Computed values

alpha-tantalum hemicarbide, -1.5% equibiaxial strain in (0001), other strain components zero
functional: DFT (PBEsol)
lowest optical phonon at the zone centre (negative if imaginary): 134.8 cm⁻¹

antimony triiodide, two-dimensional structure, biaxial strain ε_∥ = +1.6%
functional: DFT (PBEsol)
lowest optical phonon at the zone centre (negative if imaginary): 25.33 cm⁻¹

wurtzite boron phosphide
functional: DFT (PBEsol)
lowest optical phonon at the zone centre (negative if imaginary): 209.8 cm⁻¹
mean electronic relative permittivity: 9.259
observed: BP (zincblende, F-43m): electronic permittivity 8.6

PbSnSSe in No. 25, under biaxial strain of -0.75% in the (001) plane
functional: DFT-LDA
lowest optical phonon at the zone centre (negative if imaginary): 42.11 cm⁻¹

CdSn2ZnO4 in Imm2
functional: MACE-MPA-0 (machine-learned potential)
lowest optical phonon at the zone centre (negative if imaginary): 60.70 cm⁻¹

WC-type molybdenum phosphide, under uniaxial strain of -3% in the [11-20] direction
functional: DFT (PBE)
lowest optical phonon at the zone centre (negative if imaginary): 396.4 cm⁻¹

Y2Pt2PSb in No. 160
functional: DFT (PBE)
lowest optical phonon at the zone centre (negative if imaginary): 29.59 cm⁻¹

BaHF in F-43m, on the lattice of SrHF
functional: DFT (PBEsol)
lowest optical phonon at the zone centre (negative if imaginary): 293.6 cm⁻¹
mean electronic relative permittivity: 3.251
long-wavelength refractive index (mean over directions): 1.803
birefringence (extraordinary less ordinary index): 0.000

Ag2InGaTe4 in No. 42
functional: DFT-LDA
lowest optical phonon at the zone centre (negative if imaginary): 34.01 cm⁻¹

layered hexagonal scandium mononitride, -3% [0001] uniaxial strain, lateral dimensions fixed
functional: revPBE+D3(BJ)-ATM
lowest optical phonon at the zone centre (negative if imaginary): 286.6 cm⁻¹

cubic strontium fluoride in No. 225
functional: DFT (PBE)
lowest optical phonon at the zone centre (negative if imaginary): 195.2 cm⁻¹
mean electronic relative permittivity: 2.215
long-wavelength refractive index (mean over directions): 1.488
birefringence (extraordinary less ordinary index): 0.000
observed: electronic permittivity 2.07 (on a single crystal), refractive index 1.438 (at 589 nm, 298 K)

selenium disulfide in No. 5, +2% equibiaxial strain in (010), other strain components zero
functional: PBE+D3(BJ)
lowest optical phonon at the zone centre (negative if imaginary): 80.22 cm⁻¹
mean electronic relative permittivity: 8.678

Ti2HfCN2 in No. 164
functional: PET-OMat-S (machine-learned potential)
lowest optical phonon at the zone centre (negative if imaginary): 123.7 cm⁻¹

ordered Hg0.5Zn0.5S in No. 156, under uniaxial strain of +1.6% in the [0001] direction
functional: Stillinger-Weber (force field)
lowest optical phonon at the zone centre (negative if imaginary): 67.85 cm⁻¹

Sr2Mn2ZnBi3 in No. 107
functional: SevenNet-0 (machine-learned potential)
lowest optical phonon at the zone centre (negative if imaginary): 29.54 cm⁻¹

MoGeHf in No. 107
functional: MACE-MPA-0 (machine-learned potential)
lowest optical phonon at the zone centre (negative if imaginary): 115.4 cm⁻¹